First-principles data

compound  symmetry  case  theory  result  experiment
CrSbSe  P21/c  -  HSE  theoretical Eg (direct) 0.65 eV; theoretical band gap with SOC 0.65 eV  -
Na2PaSnSe4  P2/m  119Sn Mössbauer spectrum  r²SCAN+rVV10  tin isomer shift referenced to SnO2 or CaSnO3 3.89 mm/s; Sn Mössbauer ΔEQ -0.15 mm/s; Vzz at the Sn nucleus 1.73 ×10²¹ V/m²; Sn quadrupolar asymmetry parameter ηQ 0.28  -
Ca4Sn3GeN8  R-3m  -  r²SCAN  n-type DOS effective mass 0.22 m₀; Nc at 300 K 2.6e+18 cm⁻³; energy separation between the two lowest conduction bands 1.18 eV; hole effective mass 0.80 m₀; hole density-of-states effective mass 2.0 m₀; Nv at 300 K 7e+19 cm⁻³  -
antipolar orthorhombic zirconium oxide  -  -  GW (G0W0@r²SCAN)  theoretical Eg (direct) 5.52 eV; quasiparticle residue at the top of the valence band 0.76; Z_CBM 0.81; theoretical band gap with SOC 5.52 eV; theoretical Eg^dir (with SOC) 5.52 eV  ZrO2 (P21/c): band gap = 5.5 eV; ZrO2 (monoclinic, P21/c): smallest direct gap = 5.3 eV (electron energy loss spectroscopy)